Simulation summary

Within r2SCAN, KCoO (I4/mmm, tetragonal) is found to have a modulus of rigidity of 16 GPa and a Young modulus of 42 GPa.
H(i) in Li2TaNbO4 (P-6m2, hexagonal) was studied in the study of a defect (r2SCAN, against HSE06's band edges), where its mid-gap defect formation energy in the most favourable chemical-potential limit equals 2.38 eV.
Within r2SCAN, SiAs (P6_3/mmc, hexagonal) is found to have a bulk modulus B_0 of 29 GPa.
Sn4SbTe2 (R-3m, rhombohedral) was studied in r2SCAN, where its volume equals 32.4 Å³/atom.
Within PBEsol, Zr12Co15Al32 (P4/mmm, tetragonal) is found to have an E_form of -0.59 eV atom⁻¹.
InGa2O4F (R3m, rhombohedral) was studied in r2SCAN+rVV10, where its volume equals 12.2 Å³/atom.
Within r2SCAN+U, Sr4Fe4O11 (Cmmm) is found to have a largest site-resolved magnetic moment of 3.84 μB, a net magnetization of 0.00 T and a lowest energy among non-FM spin configurations, referenced to FM of -119 meV per magnetic atom. In experiments on Sr4Fe4O11 (Cmmm), the ordered moment is 3.55 μB (orthorhombic oxygen-vacancy-ordered perovskite, powder, for Fe, neutron diffraction).
SrSn3F12 (P-1, triclinic) was studied in r2SCAN, where its magnetic moment per atom equals 0.00 μ_B/atom.
KHf2GeTe2 (P6_3/mmc, hexagonal) was studied in r2SCAN+rVV10, where its volume equals 26.4 Å³/atom.
Within r2SCAN, CsLaIr4Si4 (P4/nmm) is found to have a modulus of rigidity of 51 GPa and a Young modulus of 124 GPa.
GaSbO4 (I4_1md, tetragonal) was studied in HSE06, where its theoretical energy band gap equals 2.91 eV.
Within HSE06, CuTi5TaO13 (Cm, monoclinic) is found to have a theoretical smallest direct gap of 2.92 eV, a theoretical band gap including spin-orbit coupling of 2.85 eV, a ρ_calc of 4.35 g cm⁻³ and a decomposition energy ΔE_d (compound minus competing phases) of 49 meV atom⁻¹.
MgNiTi3O8 (R-3m, rhombohedral) was studied in r2SCAN+U, where its theoretical smallest direct gap equals 3.23 eV.
LuSiBO5 (P2_1/c, monoclinic) was studied in r2SCAN, where its E_form equals -3.14 eV atom⁻¹.
Within r2SCAN+rVV10, the (001) surface of RhGeTe (P21/c) is found to have a surface energy per unit area of 1.15 J/m².
Within HSE06, Na23In(CN2)12 (Cm, monoclinic) is found to have a theoretical energy band gap of 3.73 eV.
Hf2N2Te (C2/c, monoclinic) was studied in r2SCAN, where its magnetic moment per atom equals 0.00 μ_B/atom.
YHf2Ta6N10 (Pm, monoclinic) was studied in PBEsol, where its ρ_calc equals 12.61 g cm⁻³, its decomposition energy ΔE_d (compound minus competing phases) equals 105 meV atom⁻¹ and its total DOS at the Fermi energy equals 0.17 per eV per atom.
Within r2SCAN, Sc3Ti2Pt3 (P6_3/mcm, hexagonal) is found to have an E_form of -1.04 eV atom⁻¹.
Within r2SCAN, NaLiCuP (Pmn2_1, orthorhombic) is found to have an electronic part of the relative permittivity at the r²SCAN level of 7.30.
Within r2SCAN, Ag4HgGe2S7 (Cc, monoclinic) is found to have an electronic part of the relative permittivity at the r²SCAN level of 7.19.
Ni9Cu3Ge4Si2 (P-62m, hexagonal) was studied in r2SCAN, where its ρ_calc equals 8.50 g cm⁻³, its decomposition energy ΔE_d (compound minus competing phases) equals 62 meV atom⁻¹, its cohesive energy (E_coh) equals 4.61 eV atom⁻¹ and its total DOS at the Fermi energy equals 0.26 per eV per atom.
Cs6OTe (P2_1/m, monoclinic) was studied in r2SCAN+rVV10 (remark: the magnetic order is undecided), where its largest site-resolved magnetic moment equals 0.02 μB, its net magnetization equals 0.02 T and its absolute value of the spin polarization at E_F equals 52 %.
Lu2Hf3ZrC3N3 (Pmma, orthorhombic) was studied in r2SCAN, where its ρ_calc equals 11.53 g cm⁻³, its decomposition energy ΔE_d (compound minus competing phases) equals 28 meV atom⁻¹, its cohesive energy (E_coh) equals 7.44 eV atom⁻¹ and its total DOS at the Fermi energy equals 0.13 per eV per atom.